Simulation summary

Task: estimate the r²SCAN+D3(BJ) result for a sheet of TiSnTaS6 (space group R3) (2 layers).
Answer: cleaving energy 0.37 J m-2

Task: estimate the PBE+D3(BJ) result for a 2D sheet of BiSbSe2Te (space group R3m, #160) (3 ML).
Answer: EA 4.75 eV

Q: What does PBE give for the (11-20) surface of Sn2SSe (space group R-3m) (10.5 Å film)?
A: The surface energy is 0.36 J m-2.

Q: What does r²SCAN give for SnSi3Ge2C2 (space group Cm, #8)?
A: The density is 4.651 g/cm3, the mean distance to the closest neighbouring atom is 2.096 Å, the unit-cell parameter a is 11.84 Å, the b is 3.523 Å, the lattice constant c is 6.462 Å and the lattice angle β of the conventional cell is 99.46 °.

Task: estimate the SevenNet-0 (machine-learned potential) result for RbLiO (space group Pnma, #62).
Answer: mean atomic volume 18.0 Å³ per atom
In experiments on RbLiO (Pnma), the volume is 17.11 Å³/atom (diffraction).

Q: What does HSE03 give for β-Sn3N4 (space group P63/m)?
A: The theoretical minimum direct band gap is 0.952 eV.
Measurements on Sn3N4 (γ, spinel, Fd-3m) find a band gap of 1.6 eV (direct, approximate).

Task: estimate the LDA result for a (10-10) film of MoC (about 10 Å thick).
Answer: theoretical VBM–CBM gap 0.00 eV

Q: What does SevenNet-0 (machine-learned potential) give for Li4SeSO8 (space group P-1, #2)?
A: The polycrystalline transverse sound velocity is 2.541 km s⁻¹ and the elastic Debye temperature θ_D is 359.6 K.

Q: What does PBE give for a BaCu2Ga(11-20) slab (space group R-3m, #166) (8.7 Å thick film)?
A: The density of states N(E) averaged over approximately E_F ± 0.2 eV is 0.701 states/eV per atom.

Task: estimate the HSE06@PBE result for a (110)-cut slab of aluminium antimonide (around 9 angstroms thick, outermost antimony swapped out for arsenic).
Answer: theoretical VBM–CBM gap 1.52 eV

Q: What does r²SCAN+D3(BJ) give for a sheet of Ga2TeSe (space group P63mc) (2 layers)?
A: The theoretical minimum direct band gap is 1.389 eV.
In the lab, GaTe0.5Se0.5 (alloy, monoclinic, C2/m) shows a band gap of 1.8 eV (nanostructure, photoluminescence).

Task: estimate the rev-vdW-DF2 result for CoCrS2Br2 (space group Pmm2) (remark: doubtful).
Answer: density of states N(E) averaged over approximately E_F ± 0.2 eV 0.204 states/eV per atom and DOS spin polarization near E_F 34.22 %

Q: What does PBEsol give for Si2As2O (space group Cmc21, #36)?
A: The mean atomic volume is 19.7 Å³ per atom.

Task: estimate the non-SCC DFTB (tight binding) result for low cristobalite (silicon(IV) oxide).
Answer: mean atomic volume 13.5 Å³ per atom
As measured, it has a volume of 14.27 Å³/atom (diffraction).

Task: estimate the HSE06 result for Pb2SSe (space group R-3m).
Answer: theoretical minimum direct band gap 0.936 eV
When PbS0.5Se0.5 (alloy, Fm-3m) is measured, the band gap is 0.33 eV (300 K).

Task: estimate the LDA result for an ordered GaP0.5As0.5(11-20) slab (space group R3m, #160) (5.8 Å thick film).
Answer: surface energy 0.92 J m-2

Task: estimate the r²SCAN result for NbTiO4 (space group Cm).
Answer: mean atomic volume 12.7 Å³ per atom

Q: What does MACE-MPA-0+D3(BJ) (machine-learned potential) give for ordered Sn0.5Ge0.5Se2 (space group C2/m, #12)?
A: The heat of formation is -0.30 eV per atom.

Task: estimate the r²SCAN result for a wurtzite gallium monophosphide(10-10) slab (space group P63mc, #186) (10.0 Å thick film).
Answer: EA 3.79 eV
Experiment gives GaP (F-43m) an electron affinity of 4 eV (300 K).

Task: estimate the PBEsol result for the point defect P_Ge (site 3 of 9) in ordered Sn0.25Ge0.75 (space group P3m1, #156) (1 of 27 replaced).
Answer: unit-cell parameter a 4.153 Å, lattice constant c 20.58 Å, average distance from the impurity site to the 4 nearest atoms 2.456 Å and change in average atomic volume -0.228 %

Q: What does PET-OMAD-S+D3(BJ) (machine-learned potential) give for the point defect In_Cd (4-fold site) in CdSc2O4 (space group R3m, #160) (1 of 4 replaced)?
A: The substitution energy E_sub is 0.17 eV.

Task: estimate the PBEsol result for the neutral point defect v_Na (site 2 of 2) in beta-disodium disulfide (32-atom simulation cell).
Answer: theoretical maximum bandgap in the neighbourhood of the Fermi energy 1.199 eV and theoretical energy gap between occupied and unoccupied states 0.000 eV

Q: What does PBE give for a sheet of Hf3NbS8?
A: The E_vac − E_F is 6.01 eV.

Task: estimate the PBEsol result for the point defect N_O (next to 1 Hf and 1 Zr) in Ba2HfZrO6 (space group P4/mmm, #123) (16.7% N substitution).
Answer: unit-cell parameter a 4.169 Å, lattice constant c 8.520 Å, average distance from the impurity site to the 2 nearest atoms 2.158 Å and change in average atomic volume 1.933 %

Task: estimate the HSE06@PBE result for the (001) surface of rock-salt PbS (space group Fm-3m) (14.6 Å film).
Answer: ionisation energy 4.36 eV
In the lab, PbS (Fm-3m) shows an ionisation energy of 5 eV (photoemission threshold).

Q: What does PBE give for Mg2SnSiN4 (space group I-4, #82) (remark: doubtful: it includes the strain energy of another functional's geometry)?
A: The heat of formation is -0.81 eV per atom.

Q: What does PBE give for the (110) surface of MoCrAl (space group I4mm) (6.5 Å film) (remark: doubtful: it includes the strain energy of another functional's geometry)?
A: The surface energy is 2.18 J m-2.

Task: estimate the HSE06@PBE result for the neutral point defect Al_Ga in ordered Ga0.5Al0.5Sb (space group Cm, #8) (biaxial ε_∥ = -1.5% on (11-20), 32 atoms/cell).
Answer: theoretical maximum bandgap in the neighbourhood of the Fermi energy 0.703 eV and theoretical energy gap between occupied and unoccupied states 0.703 eV

Task: estimate the rev-vdW-DF2 result for the neutral point defect Nb_W in NbWSSe3 (space group P3m1, #156) (24-atom simulation cell).
Answer: average nearest-neighbor outward relaxation at the defect site 0.031 Å and largest displacement of a host atom 0.033 Å

Q: What does PBEsol give for a GaAlAsSb(11-20) slab (space group P3m1, #156) (6.3 Å thick film)?
A: The ionisation energy is 5.08 eV.

Q: What does LDA give for a 2D sheet of ordered Hf0.5Zr0.5S2 (space group C2/m, #12) (thickness 1 layer)?
A: The cleaving energy is 0.30 J m-2.

Task: estimate the PBE result for the neutral point defect v_O (site 4 of 6) in ordered Mg0.375Zn0.625O (space group Cm, #8) (supercell size: 32 atoms, reference: pure elements).
Answer: E_form 3.75 eV